Simulation summary

At the r2SCAN0 level, alpha-Mn₃O₄ shows a ΔHf of -2.14 eV per atom. In experiments on it, the formation enthalpy is -1387 kJ/mol (298 K).
At the rVV10 level, MoSi2-type OsAl₂ shows a ΔHf of -0.53 eV per atom.
According to rVV10, MgCr₂O₄ in Fd-3m has a ΔHf of -2.42 eV per atom. Measurements on it find a formation enthalpy of -1784.1 kJ/mol (298 K).
At the r2SCANh level, CaC2-type LuC₂ shows a ΔHf of -0.29 eV per atom. In experiments on it, the formation enthalpy is -117 kJ/mol (298 K).
According to DFT (LDA), YPtSb in F-43m has a ΔHf of -1.26 eV per atom.
At the r2SCAN+rVV10 level, rock-salt LiF shows a ΔHf of -3.20 eV per atom. Experimentally, it has a formation enthalpy of -616 kJ/mol (298 K).
According to BEEF-vdW, antifluorite Mg2Ge in Fm-3m has a ΔHf of -0.24 eV per atom. Experimentally, it has a formation enthalpy of -114 kJ/mol.
According to MACE-MPA-0 (a learned potential that was trained on PBE), at its own relaxed structure and not DFT's, C16 Zr₂Ni in I4/mcm has a ΔHf of -0.33 eV per atom. When it is measured, the formation enthalpy is -112 kJ/mol (powder, calorimetry).